Q: What does r2SCAN+D3(BJ) give for AlAs2Ga3P2 in Pmm2?
A: The mean atomic volume is 21.2 Å³ per atom.

Task: estimate the DFT (r2SCAN) result for BaTiS3 in R-3c.
Answer: mean atomic volume 22.4 Å³ per atom
Experiment gives BaTiS3 (P63/mmc) a volume of 22.92 Å³/atom (diffraction).

Q: What does PET-MAD-S 1.6+D3(BJ) (machine-learned potential) give for tetragonal HfO2 ((100) in-plane biaxial strain of +2.4%)?
A: The mean atomic volume is 11.4 Å³ per atom.
Experiment gives unstrained HfO2 (P21/c) a volume of 11.53 Å³/atom (diffraction).

Q: What does DFT (r2SCAN) give for Al3As4Ga in P-3m1?
A: The mean atomic volume is 18.4 Å³ per atom.

Q: What does DFT (PBEsol) give for BrH3Sr2 in P-3m1?
A: The mean atomic volume is 17.3 Å³ per atom.

Q: What does rVV10 give for IInSe in C2/m?
A: The mean atomic volume is 34.9 Å³ per atom.
Measurements on IInSe (I41/a) find a volume of 36.45 Å³/atom (diffraction).

Task: estimate the r2SCAN+rVV10 result for Cs2LiNaO4Zn2 in Cm.
Answer: mean atomic volume 16.0 Å³ per atom

Q: What does hybrid DFT (HSE06) give for Cu5In in C2/m ((001) in-plane biaxial strain of +3%)?
A: The mean atomic volume is 14.1 Å³ per atom.